Computed values

compound, symmetry, method, remark, calculated band gap Eg [eV], experiment
4H-strontium manganese trioxide, P6_3/mmc, HSE06, -, 3.51, "SrMnO3 (4H hexagonal perovskite, P63/mmc): band gap = 2.5 eV (film, UV-Vis transmission)"
orthorhombic La5B4N9, Pbcm, HSE06, -, 2.20, -
hexagonal intermetallic Mg2PtAl3, P6_3/mmc, r²SCAN, -, 0.00, -
triclinic MgMo2O2(PO4)2, P1, HSE06, -, 1.61, -
hexagonal Sc3RhIn3Ge2 (scandium rhodium indium germanide), P-62m, r²SCAN, -, 0.00, -
tetragonal Ca2PdCu3Sb4 (calcium palladium copper antimonide), P-4m2, r²SCAN, -, 0.00, -
trigonal TlSrLaBr6 (thallium strontium lanthanum bromide), P-31c, HSE06, -, 4.56, -
trigonal yttrium ferroborate (YFe3(BO3)4), P3_121, HSE06, -, 3.77, -
Cu3ZnNi4O12, Im-3, HSE06, -, 0.00, -
Sr2PtGe, P21/m, HSE06, -, 0.00, -
Tl2ReI2Br4, C2/m, HSE06, -, 2.20, -
orthorhombic RbLiHfSe3 (rubidium lithium hafnium selenide), Cmcm, HSE06, -, 1.87, -
FeRh3Al4, P4/mmm, r²SCAN, -, 0.00, -
hexagonal LaCmCl6, P-6, HSE06, -, 5.63, -
half-Heusler TmPtSb, -, HSE06, 4f levels left out, 0.61, -
cubic Ra2PmSbO6, Fm-3m, HSE06, 4f levels left out, 5.35, -